Au₃Yb (Pmmn)
functional: DFT (r2SCAN)
lightness in the CIE L*a*b* color space: 86
CIELAB red-green coordinate a*: -3
CIELAB b* (+ yellow, − blue): 13
colour coordinate C* (CIELAB): 14

Cu₁₂La₂Ni₅ (R3̄m)
functional: DFT (r2SCAN)
DOS at EF: 0.44 per eV per atom

Bi2Se2S (R3m)
functional: r2SCAN + spin-orbit coupling
spin-splitting energy ΔE (VB): 41 meV
linear-in-k valence-band spin-splitting parameter: 0.97 eV Å
conduction band spin-splitting energy: 52 meV
SOC-induced spin-splitting parameter α (conduction band): 1.4 eV Å

BiH₂O₆Re (P1)
functional: r2SCAN + spin-orbit coupling
spin-splitting energy ΔE (VB): 28 meV
conduction band spin-splitting energy: 200 meV
SOC-induced spin-splitting parameter α (conduction band): 0.95 eV Å

Hf₃ScTe₈ (R3̄m)
functional: r2SCAN+rVV10
EF-referenced center of mass of the occupied Te 5p partial DOS: -2.22 eV

AgFe2Cl6 (C2)
functional: r2SCAN+U+rVV10
formation energy from the elements: -0.94 eV atom⁻¹

MnTi5Se10 (P-1)
functional: hybrid DFT (HSE06)
calculated energy band gap: 0.34 eV

RbSnBrCl2 (P21/m)
functional: r2SCAN+rVV10
main component Vzz of the EFG tensor at Rb: -0.99 ×10²¹ V/m²
rubidium electric field gradient (EFG) asymmetry parameter: 0.30
absolute value of the nuclear quadrupole coupling constant of rubidium: 3.21 MHz
highest-frequency Rb NQR line: 1.63 MHz
main component Vzz of the EFG tensor at Sn: -17.0 ×10²¹ V/m²
tin electric field gradient (EFG) asymmetry parameter: 0.20

CaO₅Ti₂ (Cmcm)
functional: DFT (r2SCAN)
main component Vzz of the EFG tensor at Ca: -3.01 ×10²¹ V/m²
calcium electric field gradient (EFG) asymmetry parameter: 0.72
absolute value of the nuclear quadrupole coupling constant of calcium: 2.97 MHz
highest-frequency Ca NQR line: 0.600 MHz
main component Vzz of the EFG tensor at Ti: 1.42 ×10²¹ V/m²
titanium electric field gradient (EFG) asymmetry parameter: 0.76

Eu7Cl2F12 (P-6)
functional: DFT (r2SCAN)
n(F 2p) per atom summed over filled states: 5.5
F 2p-band center vs. VBM (occupied states): -7.72 eV

La₇MgNi₂ (P4/mbm)
functional: DFT (r2SCAN)
mean Bader effective charge QB of La: 0.59 e
mean Bader effective charge QB of Mg: -0.87 e
mean Bader effective charge QB of Ni: -1.62 e

InBF4 (Pmn21)
functional: DFT (r2SCAN)
cell volume per atom: 16.9 Å³ per atom
measured: InBF4 (Pnma): volume = 16.09 Å³/atom (diffraction)

In₃Ir₂PdY₃ (P6̄2m)
functional: DFT (r2SCAN)
n(Y 4d) per atom summed over filled states: 2.0
EF-referenced center of mass of the occupied Y 4d partial DOS: -2.51 eV
n(Ir 5d) per atom summed over filled states: 8.2
EF-referenced center of mass of the occupied Ir 5d partial DOS: -2.33 eV
n(Pd 4d) per atom summed over filled states: 9.3
EF-referenced center of mass of the occupied Pd 4d partial DOS: -3.45 eV

B₂CaO₆Ra₂ (C2/m)
functional: DFT (r2SCAN)
calculated smallest direct band-gap energy Eg,dir: 4.86 eV
calculated band gap with SOC: 4.88 eV

AgFSSr (P4/nmm)
functional: DFT (r2SCAN)
bulk elastic modulus: 65 GPa

RbSbSr (Pnma)
functional: r2SCAN+rVV10
average volume of rubidium atoms by Bader partitioning: 32.3 Å³
average volume of strontium atoms by Bader partitioning: 24.2 Å³
average volume of antimony atoms by Bader partitioning: 67.4 Å³

TlNiO3 (Pnma)
functional: r2SCAN+U
DOS at EF: 0.14 per eV per atom

AsF₃ (Pna2₁)
functional: r2SCAN+rVV10 shifted to the HSE06 gap
RI at 589 nm (along a): 1.57
refractive index along the b axis at 589 nm: 1.61
n (E ∥ c, λ = 589 nm): 1.58

Pt₂Te (P6₃/mmc)
functional: DFT (r2SCAN)
unscreened intraband plasma energy: 6.24 eV
minimum unscreened plasma energy over polarizations: 5.66 eV
energy of the lowest plasmon mode: 12.49 eV
plasmonic quality factor −ε1/ε2 at 633 nm: 0.47
opaque-surface solar absorptance α_sol: 33 %
visible light transmission (VLT) through a 10 nm film: 22 %

MnO₃Ti (C2/m)
functional: r2SCAN+U shifted to the HSE06 gap
long-wavelength refractive index: 2.13
electronic contribution to the dielectric constant: 4.54
n(589 nm): 2.20
Δn(λ → ∞): 0.049
refractive-index anisotropy at 589 nm: 0.055
νd: 22
measured: MnO3Ti (pyrophanite): refractive index = 2.48 (at 589 nm, anisotropic crystal); MnO3Ti (pyrophanite, R-3): size of the birefringence = 0.27 (at 589 nm)

Al₃Y₂Zn (Fmmm)
functional: DFT (r2SCAN)
elastic tensor component C44: 73.5 GPa
elastic tensor component C55: 73.0 GPa
elastic tensor component C66: 73.7 GPa

HfO₁₂Tl₂W₃ (R3̄m)
functional: r2SCAN + spin-orbit coupling
spin-splitting energy ΔE (VB): 0.00 meV
linear-in-k valence-band spin-splitting parameter: 0.00 eV Å
conduction band spin-splitting energy: 0.00 meV
SOC-induced spin-splitting parameter α (conduction band): 0.00 eV Å

AlAu₂In (P2₁/m)
functional: DFT (r2SCAN)
cell volume per atom: 19.0 Å³ per atom

Zr2Co3Ge4 (Cmce)
functional: DFT (r2SCAN)
magnetization M: 0.00 μB per atom